Computed values

cubic GeHfO$_4$ [No. 216] was studied in DFT-HSE06, where its calculated widest DOS gap near the Fermi level E$_F$ equals 6.157 eV and its calculated E$_{gap}$ (HOMO-LUMO) equals 6.157 eV.
Within DFT-HSE06, silver at the magnesium position in trigonal MgZn$_3$O$_4$ [No. 156] (1 in 4) is found to have a calculated widest DOS gap near the Fermi level E$_F$ of 1.657 eV, a calculated E$_{gap}$ (HOMO-LUMO) of 0.000 eV, a total magnetization of the cell of 1 μ_B and a maximum atom-resolved spin moment of 0.286 μ_B. Experimentally, MgZn3O4 (alloy, P63mc) has a band gap of 3.83 eV (film, optical absorption).
Within DFT-HSE06, phosphorus at the oxygen position (next to 1 W) in tetragonal MoWO$_6$ [No. 99] (under +1.5% of biaxial strain in the (001) plane, 4.17% P) (remark: doubtful: the moment doesn't fit the electron count, so bands are partly filled on this k-mesh) is found to have a calculated widest DOS gap near the Fermi level E$_F$ of 0.382 eV, a calculated E$_{gap}$ (HOMO-LUMO) of 0.000 eV, a total magnetization of the cell of 1.5 μ_B and a maximum atom-resolved spin moment of 0.750 μ_B.
Within DFT-HSE06, gallium at the tin position in rhombohedral Mg$_2$SnSiO$_6$ [No. 146] (1 in 4) is found to have a calculated widest DOS gap near the Fermi level E$_F$ of 5.238 eV, a calculated E$_{gap}$ (HOMO-LUMO) of 0.000 eV, a total magnetization of the cell of 1 μ_B and a maximum atom-resolved spin moment of 0.158 μ_B.